CsIrO2 (P-3m1) | optB86b-vdW (remark: without LO-TO splitting) | highest phonon wavenumber at q = 0 (without LO–TO splitting): 469 1/cm
tetragonal ordered Cs0.5K0.5GaPb (P4mm, No. 99) | r2SCAN (remark: without LO-TO splitting) | highest phonon wavenumber at q = 0 (without LO–TO splitting): 149 1/cm
tetragonal NiPt2Sc (P4/mmm, No. 123) | HSE06 | net spin moment: 0.20 μB/atom
tetragonal Al3As2N (I-4m2, No. 119), biaxial ε∥ = +4.5%, (001) plane | r2SCAN (remark: without LO-TO splitting) | highest phonon wavenumber at q = 0 (without LO–TO splitting): 473 1/cm
tetragonal CGa2Ti6 (P4/mmm, No. 123), uniaxial [001] strain of -2% | LAK | density of electronic states g(E) within roughly 0.2 eV on either side of the Fermi level: 0.944 states/eV per atom
Ca4Co2NiPtN4 (Fmmm) | PBEsol | speed of sound (longitudinal, polycrystalline): 6.053 km/s | S-wave velocity of the polycrystalline material: 3.329 km/s | Debye characteristic temperature from elastic data: 450.6 K
tetragonal Ir3RuSc4 (I4/mmm, No. 139) | r²SCAN+rVV10 (remark: doubtful: it includes the strain energy of another functional's geometry) | formation enthalpy: -1.04 eV/atom
orthorhombic As2Co2La (Fmmm, No. 69) | LDA | net spin moment: 0.32 μB/atom [experimental value: As2Co2La (I4/mmm): saturation moment per atom = 0.2 μB (single crystal, 2 K, magnetization against field)]
Mg3HgTe4 (P-43m) | rev-vdW-DF2 | calculated band gap: 1.09 eV
tetragonal ordered Cd0.2Zn0.8Se (I-4m2, No. 119) | HSE06 (remark: without LO-TO splitting) | highest phonon wavenumber at q = 0 (without LO–TO splitting): 237 1/cm
In3GaAs4 (P-4m2), -0.75% biaxial strain in the (110) plane | HSE06 | calculated smallest valence-to-conduction band gap at the same k-point: 0.571 eV [experimental value: unstrained In3GaAs4 (alloy, F-43m): band gap = 0.57 eV (13 K, photoluminescence)]
trigonal F6HgKLi (P312, No. 149) | M11-L | density of electronic states g(E) within roughly 0.2 eV on either side of the Fermi level: 1.137 states/eV per atom